## In2Ga4ScAlSe12 (P1)
PBE results
computed min. direct gap: 0.888 eV

## AlBNP (P-6m2), -4.5% uniaxial strain along [11-20]
PET-MAD-S 1.6+D3(BJ) (machine-learned potential) results
strain-induced change in total energy: 38.61 meV per atom
uniaxial stress (tension positive): -19.49 GPa

## CuAl4 (Ccce)
RPBE results
near-Fermi-level density of states (DOS, window half-width ≈ 0.2 eV): 0.328 states/eV per atom

## Nb2O5 (Pmm2, #25), under biaxial strain of -0.5% in the (010) plane
PBEsol results
reciprocal of the direction-averaged inverse hole effective mass: 1.896 m_0
strain-induced change in total energy: 1.064 meV per atom
mean biaxial stress (tension positive): -2.416 GPa

## LaBiIn2O6 (P-3m1, #164)
MACE-MPA-0 (machine-learned potential) results
polycrystalline shear modulus in the Voigt-Reuss-Hill approximation: 45.28 GPa
E_VRH: 121.3 GPa
elastic modulus C11: 182.6 GPa
elastic modulus C12: 100.3 GPa
elastic modulus C13: 102.0 GPa
elastic modulus C33: 164.8 GPa

## Pb2HfNbO6 (P4/mmm), +1.2% biaxial strain in the (110) plane
PBEsol results
cell volume per atom: 13.7 Å³/atom

## Sr2Nd2Mn3O10 (I4/mmm, #139)
PBE+U results
lattice parameter along the a axis: 3.883 angstrom
lattice constant c: 28.21 angstrom

## Ge2N2O (Imm2, #44), -1.5% uniaxial deformation along [010]
PBE+D3 results
reciprocal of the direction-averaged inverse hole effective mass: 1.425 m_0
strain-induced change in total energy: 1.409 meV per atom
uniaxial stress (tension positive): -2.151 GPa

## ordered Ga0.5Al0.5N (P3m1, #156)
optB88-vdW results
remark: doubtful: it includes the strain energy of another functional's geometry
E_form: -1.14 eV atom⁻¹

## InN, -0.75% uniaxial deformation along [1-100]
GFN1-xTB (tight binding) results
cell volume per atom: 17.4 Å³/atom
experiment: unstrained InN (P63mc): volume = 15.39 Å³/atom (diffraction)

## Y4AlN5 (R-3m, #166)
PBEsol results
cell volume per atom: 13.1 Å³/atom

## TaNbC2 (R-3m)
PBE results
near-Fermi-level density of states (DOS, window half-width ≈ 0.2 eV): 0.339 states/eV per atom
average v_F: 7.181 10⁵ m/s

## ordered K0.5Li0.5TaO3 (R32, #155), at p = 1.5 GPa
HSE06@PBE results
computed min. direct gap: 4.438 eV

## sellaite (MgF2)
PBEsol+D3(BJ)-ATM results
cell volume per atom: 10.8 Å³/atom
experiment: volume = 10.88 Å³/atom (diffraction)

## FeCo2Pt (Pmm2, #25), +0.8% uniaxial deformation along [010]
PBEsol results
lattice parameter along the a axis: 2.619 angstrom
lattice constant b: 4.171 angstrom
lattice constant c: 4.386 angstrom
density: 12.78 g/cc
mean NN distance: 2.508 angstrom
min. Fe–1NN distance: 2.472 angstrom

## TiRh (Pm-3m, #221), in the unit cell of FeRh
r2SCAN results
near-Fermi-level density of states (DOS, window half-width ≈ 0.2 eV): 1.243 states/eV per atom
average v_F: 3.871 10⁵ m/s

## ScB5As6 (Amm2)
rev-vdW-DF2 results
cell volume per atom: 16.1 Å³/atom

## SnZnS2 (R3m, #160), +2.4% equibiaxial strain in (0001), other strain components zero
LDA results
strain-induced change in total energy: 9.900 meV per atom
mean biaxial stress (tension positive): 2.843 GPa

## ZrSSe (P2/m, #10)
r2SCAN+D3(BJ) results
cell volume per atom: 24.2 Å³/atom

## TaRu2Ag (Fm-3m, #225)
SCAN results
near-Fermi-level density of states (DOS, window half-width ≈ 0.2 eV): 1.340 states/eV per atom
average v_F: 2.810 10⁵ m/s

## Eu3Ni4Ga4 (I-43m, #217)
PBE+U results
E_form: -0.44 eV atom⁻¹

## NaInF4 (R-3m, #166)
PBE results
lattice parameter along the a axis: 3.884 angstrom
lattice constant c: 18.46 angstrom
density: 4.416 g/cc
mean NN distance: 2.209 angstrom

## Hg3Zn3SeTe5 (P3m1, #156), +1.5% equibiaxial strain in (0001), other strain components zero
HSE06 results
computed energy band gap: 0.50 eV

## KAgTe (P4/nmm, #129), +1% uniaxial deformation along [100]
PET-MAD-S 1.6+D3(BJ) (machine-learned potential) results
strain-induced change in total energy: 0.363 meV per atom
uniaxial stress (tension positive): 0.405 GPa